First-principles data

| compound | symmetry | system | functional | remark | result | observed |
|---|---|---|---|---|---|---|
| FeCoNi | P3m1, no. 156 | - | PBE | - | volume 11.2 Å³/atom | - |
| Al4PAs2Sb | P3m1 | - | revPBE+D3(BJ) | - | calculated smallest direct gap 0.534 eV | - |
| MnPtNi6 | Fm-3m, no. 225 | - | SevenNet-0 (machine-learned potential) | - | shear modulus (Hill average) 56.31 GPa; Young's modulus (Hill average) 154.1 GPa; elastic constant C11 239.3 GPa; elastic constant C12 173.1 GPa; elastic constant C44 80.31 GPa | - |
| Ge2ZrO6 | Immm, no. 71 | - | HSE06 | - | calculated smallest direct gap 2.555 eV | - |
| hexagonal MoP | - | -3% biaxial strain in the (10-10) plane | r2SCAN | - | volume 13.9 Å³/atom | unstrained MoP (P-6m2): volume = 14.35 Å³/atom (diffraction) |
| W2MoReS8 | P3m1 | - | rev-vdW-DF2 | doubtful: it includes the strain energy of another functional's geometry | energy of formation -0.83 eV/atom | - |
| wurtzite AlP | P63mc, no. 186 | at 1 GPa | PBEsol | - | lattice constant a 3.847 Å; lattice constant c 6.316 Å; density 2.378 g/cm³; mean distance to the nearest neighbour 2.358 Å; shortest distance from Al to its first shell of neighbours 2.358 Å; longest distance from Al to its first shell of neighbours 2.367 Å | AlP (cubic, F-43m) at ambient pressure: density = 2.4 g/cm³ (300 K) |
| ZrWO5 | Pm, no. 6 | +2% biaxial strain in the (001) plane, other dimensions held | PBEsol | doubtful | mean electron mass 0.64 m_e | - |